First-principles data

| formula | space group | theory | volume [Å³ per atom] | experiment |
|---|---|---|---|---|
| W15Te6Se10S14 | Cm | HSE06+D3 | 18.9 | - |
| Bi3Sr4I | Im-3m | r2SCAN+rVV10 | 35.0 | - |
| BiCs2Sb | P212121 | r2SCAN+rVV10 | 47.7 | - |
| knorringite (Cr2Mg3Si3O12) | - | r2SCAN+U | 9.8 | volume 9.86 Å³/atom (diffraction) |
| Be2MnAs2 | P-3m1 | r2SCAN meta-GGA | 15.6 | - |
| PbCa2NaSe3Br | Pmmm | r2SCAN meta-GGA | 27.3 | - |
| 3R-silver gallium oxide | - | r2SCAN+rVV10 | 11.8 | AgGaO2 (Pna21): volume 13.59 Å³/atom (293 K, diffraction) |
| Al9Co3La2 | Cmcm | r2SCAN meta-GGA | 16.6 | - |
| ZnLi2SeS | R3m | r2SCAN meta-GGA | 19.0 | - |
| AlCd2HgCuTe5 | P1 | r2SCAN+rVV10 | 31.3 | - |
| Au2Zn2CuAgSi2Te8 | P1 | r2SCAN meta-GGA | 28.6 | - |
| HgSb2 | R-3m | HSE06+D3 | 29.1 | - |